{"compound": "In1 P1 S4", "space_group": "No. 82", "system": "under biaxial strain of -0.75% in the (100) plane", "method": "r2SCAN", "lattice constant c [Å]": 8.979, "density [g/cm³]": 3.070, "mean distance to the nearest neighbour [Å]": 2.123, "shortest distance from S to its first shell of neighbours [Å]": 2.047, "longest distance from S to its first shell of neighbours [Å]": 2.049, "strain normal to the (100) plane [%]": 0.512, "expt.": "unstrained In1 P1 S4 (tetragonal, I-4): c = 9.058 Å, density = 3.177 g/cm³ (calculated from X-ray cell)"}
{"compound": "orthorhombic tridymite (SiO₂)", "space_group": "No. 20", "system": "+1.5% [100] uniaxial strain", "method": "PBE", "remark": "doubtful", "lattice constant c [Å]": 8.422, "expt.": "SiO2 (C2221): a = 5.034, b = 8.755, c = 8.212 Å (diffraction, on the paper's own axes)"}
{"compound": "Sc2GaAlO6", "space_group": "P-6m2", "system": "-1.5% biaxial strain in the (10-10) plane", "method": "PBEsol", "lattice constant c [Å]": 11.45, "density [g/cm³]": 4.468, "mean distance to the nearest neighbour [Å]": 1.923, "shortest distance from Al to its first shell of neighbours [Å]": 1.834, "longest distance from Al to its first shell of neighbours [Å]": 1.890, "strain normal to the (10-10) plane [%]": 1.442}
{"compound": "tetragonal PbTiO₃", "space_group": "No. 99", "system": "under biaxial strain of +1% in the (110) plane", "method": "PBEsol", "remark": "doubtful", "lattice constant c [Å]": 4.301, "expt.": "unstrained PbTiO3 (tetragonal perovskite, P4mm): a = 3.903, c = 4.154 Å (293 K)"}